compound	symmetry	case	theory	remark	result	experiment
Fe2O3	Pnnm	-	HSE06	-	maximum magnetic moment on an individual atom 3.65 μB; saturation magnetization 0.00 T; ferromagnetic stabilization energy relative to the lowest competing magnetic order -348.8 meV per magnetic atom	Fe2O3 (α, R-3c): ordered moment = 4.9 μB (for Fe); Fe2O3 (γ (maghemite)): saturation magnetisation = 0.547 T
beta-Sr2SiO4	P21/c	-	a search for surface states (r2SCAN)	may differ on a face or cut of like energy	calculated intrusion of filled surface bands into the bulk gap 0.00 eV	-
Ni₂GaSn	P2₁	-	r2SCAN+rVV10	-	magnetization M 0.00 μB/atom	-
Pt3In3Ge4	Im-3m	-	r²SCAN	-	enthalpy of formation -0.37 eV/atom	-
GaAl₃Ge₄As₄O₂₄	Cmm2	-	r2SCAN+rVV10	-	electron effective mass for density of states calculations 0.34 mₑ; density of states effective mass of holes mdh 1.43 mₑ; minimum energy separation to the next conduction band for states near the CBM 0.73 eV; electron effective mass in the lightest direction 0.33 mₑ; electron effective mass in the heaviest direction 0.36 mₑ; abs(Ec↑ − Ec↓) 0.00 eV	-
CdMn3Te4	P-43m	neutral Te vacancy	r2SCAN+rVV10	-	total magnetic moment change ΔM upon vacancy formation 0.00 μB	-
NiPt	Fd-3m	(111) surface	PET-MAD	-	adsorption energy of intact H₂O from a machine-learned potential, with geometries optimized by the same potential -0.65 eV	-
TlLaTiO₄	P4/nmm	-	HSE06	-	calculated direct band gap 3.58 eV; calculated band gap in the presence of spin-orbit coupling 3.37 eV	-
RbLa₂PS₂	P-3m1	-	G₀W₀@r2SCAN	-	calculated G₀W₀ quasiparticle band gap 1.96 eV	-
CdRe2O8	Pa-3	-	HSE06	-	average volume per atom 18.9 Å³/atom	-
BaLaPd₄GeSi₃	P4/nmm	-	PBEsol	-	calculated electronic band gap 0.00 eV	-
Ba₃O₂(O₂)	P6₃/mmc	(0001) facet	r²SCAN	-	γ_surf 0.25 J m⁻²	-
Ca₄La₆IrPd₃₉Al₁₀	Pmm2	B interstitial defect (Bᵢ)	r²SCAN	-	binding energy of an extra boron atom to the host lattice 2.09 eV; effective volume of one added boron atom 4.7 Å^3; change in total cell magnetisation on addition of one boron atom 0.00 μB	-
AgPbAuO2	C2/c	-	r²SCAN	-	density ρ 10.07 g/cm³; decomposition energy (negative if stable) 25 meV atom⁻¹; cohesion energy 3.54 eV/atom	-
Li₁₁(PO₄)₄	P2₁/m	-	HSE06	-	calculated electronic band gap 1.57 eV	-
B1 HfN	-	no spin	r²SCAN	-	density ρ 13.80 g/cm³; cohesion energy 7.45 eV/atom; D(EF) 0.298 per eV per atom	HfN (Fm-3m): cohesive energy = 371 kcal/mol, or 8.04 eV per atom; HfN (NaCl type, Fm-3m): density = 13.936 g/cm³ (powder, 302 K, X-ray diffraction)
Tl2Te	P-3m1	-	r2SCAN+rVV10	-	density ρ 8.60 g/cm³; decomposition energy (negative if stable) 27 meV atom⁻¹; cohesion energy 2.72 eV/atom	Tl2Te (C2/c): cohesive energy = 2.22 eV per atom (heats of formation)
Ra₂Pa₂O₇	Fd-3m	-	HSE06	-	calculated direct band gap 2.46 eV	-
CuGa₃Se₅	C222	-	r2SCAN+rVV10	-	incompressibility 50 GPa	-
Sc₃NiSi₃	C2/m	(20-1) facet, no spin	r²SCAN	-	vacuum work function 3.02 eV	-
MnCo	P4/nmm	-	r²SCAN	-	modulus of elasticity in shear 86 GPa; Young modulus 212 GPa	-
Ta₂W₂Co₂PbSn	Pmma	(001) facet	r²SCAN	-	γ_surf 0.12 J m⁻²	-
Mg₄NiRh₆As₆	P4₂/mmc	-	r²SCAN	-	enthalpy of formation -0.66 eV/atom	-
S	P3₂21	(21-30) facet	r2SCAN+rVV10	-	γ_surf 0.15 J m⁻²	-
1T-MnO2	P-3m1	-	r2SCANh	-	average volume per atom 11.0 Å³/atom	MnO2 (P42/mnm): volume = 9.25 Å³/atom (diffraction)
SrCu16Be7SnSi7Te32	P-42m	-	HSEsol	-	density ρ 5.69 g/cm³	-
ErMo₁₅C₈	Cm	Er at infinite dilution	r²SCAN	-	dissolution energy of the dopant -0.47 eV; dopant ΔH_sol at saturation 0.79 eV; dopant relaxation volume 7.2 Å^3	-
CsMn₂NbWSi₈O₂₄	P2	-	r²SCAN	the magnetic order is undecided	maximum magnetic moment on an individual atom 4.11 μB; saturation magnetization 0.00 T; ferromagnetic stabilization energy relative to the lowest competing magnetic order 0.0 meV per magnetic atom	-
Ca₃CdO₄	I4/mmm	-	r2SCAN+rVV10	-	enthalpy of formation -2.80 eV/atom	-
Rb₃VOSe₃	Pnma	(001) facet, slab: large	the study of adsorption in HSE06+D4 (starting from r2SCAN+rVV10's structures)	-	H adsorption energy (HSE06+D4) -0.12 eV	-
RbPO₃	Cmcm	-	r2SCAN+rVV10	-	density ρ 3.04 g/cm³; decomposition energy (negative if stable) 80 meV atom⁻¹; cohesion energy 4.97 eV/atom	-
Zr3Pt2N2	P63/mmc	-	r²SCAN	-	magnetization M 0.00 μB/atom	-